First-principles data

Task: estimate the DFT (LDA) result for a slab model of the (010) surface of titanium monosilicide (~8 Å thick, outermost Ti replaced by Mo).
Answer: computed band gap 0.00 eV

Q: What does PBE+D3(BJ) give for the (001) surface of cubic strontium disilicide (t_film = 6.6 Å)?
A: The computed band gap is 0.00 eV.
As measured, bulk SrSi2 (SrSi2 type, P4332) has a band gap of 0.04 eV (thermal gap from carrier density at 180-300 K, Hall carrier density).

Task: estimate the DFT (LDA) result for RbInS2 (space group I-42d).
Answer: computed band gap 1.71 eV

Q: What does HSE06@PBE give for a (11-20) film of LaLuO3 (about 8 Å thick (on the ordered crystal's own axes), with Y for the outermost La)?
A: The computed band gap is 4.18 eV.

Q: What does DFT (PBE) give for a sheet of WMoS4 (space group Pmmn) (2 layers)?
A: The computed band gap is 1.25 eV.
Measurements on WMoS4 (alloy, P63/mmc) find a band gap of 2.2 eV (1 layer, 300 K, scanning tunnelling spectroscopy).

Task: estimate the HSE03 result for the (11-20) surface of CuPt-type In0.5Al0.5P (t_film = 4.0 Å).
Answer: computed band gap 2.56 eV
When In0.5Al0.5P (alloy, F-43m) is measured, the smallest direct gap is 2.61 eV (film, 6e+17 carriers per cm³, p-type cladding layer in laser structure, photoreflectance).

Task: estimate the DFT (LDA) result for the (0001) surface of hcp Ni (space group P63/mmc) (8.2 Å film).
Answer: computed band gap 0.00 eV
As measured, bulk Ni (Fm-3m) has a band gap of 0 eV (a metal, no gap).

Task: estimate the optB88-vdW result for MoTi3N2 (space group C2).
Answer: computed band gap 0.00 eV

Q: What does DFT (PBEsol) give for SnSSe (space group Imma)?
A: The computed band gap is 0.27 eV.
When SnSSe (alloy, P-3m1) is measured, the band gap is 1.59 eV (nanostructure, diffuse reflectance).

Task: estimate the revTPSS result for GeScBiSe2Te2 (space group Pmm2).
Answer: computed band gap 0.00 eV

Task: estimate the DFT (r2SCAN) result for a slab model of the (111) surface of indium (~10 Å thick).
Answer: computed band gap 0.00 eV

Q: What does DFT (PBE) give for the (11-20) surface of hexagonal close-packed aluminum (t_film = 4.3 Å)?
A: The computed band gap is 0.00 eV.
Measurements on bulk Al (phase not stated) find a band gap of 0 eV (a metal, no gap).

Q: What does HSE06@PBE give for AgKBr2 (space group P-3m1)?
A: The computed band gap is 3.57 eV.

Task: estimate the HSEsol result for the (0001) surface of MoSn2 (space group P6222) (9.8 Å film).
Answer: computed band gap 0.00 eV

Q: What does HSE06@PBE give for the (10-10) surface of ordered Mg0.5Zn0.5O (space group R-3m) (t_film = 5.3 Å)?
A: The computed band gap is 2.65 eV.
When Mg0.5Zn0.5O (alloy) is measured, the band gap is 4.5 eV (film, metastable solid solution).

Q: What does PBE+D3(BJ) give for silicon diselenide (space group C2/c)?
A: The computed band gap is 1.44 eV.
In the lab, SiSe2 (phase not stated) shows a band gap of 2.4 eV.

Q: What does PBE+SOC give for gallium selenide (space group P63/mmc)?
A: The computed band gap is 0.00 eV.
In experiments on GaSe (P-6m2), the band gap is 1.94 eV (band-edge photoluminescence peak).

Q: What does HSEsol give for 3R-MoSSe?
A: The computed band gap is 1.15 eV.
Experiment gives MoSSe (P3m1) a band gap of 1.96 eV (film, 1 layer, 13 K, scanning tunnelling spectroscopy).

Q: What does DFT (PBEsol) give for WZrCu2O6 (space group R-3)?
A: The computed band gap is 0.48 eV.

Q: What does HSE06@PBE give for a nanosheet of CdI2-type H2ZnO2 (1-layer slab)?
A: The computed band gap is 4.20 eV.

Task: estimate the HSEsol result for the (100) surface of ordered Si0.5Ge0.5O2 (space group P21) (t_film = 4.4 Å).
Answer: computed band gap 5.95 eV

Task: estimate the HSEsol result for TiZrSr2O6 (space group Fm-3m).
Answer: computed band gap 4.01 eV

Q: What does HSE06@PBE give for Ba2CaZr3O9 (space group Amm2)?
A: The computed band gap is 5.16 eV.

Task: estimate the DFT (PBEsol) result for the (010) surface of α-titanium monoxide (t_film = 8.3 Å).
Answer: computed band gap 0.00 eV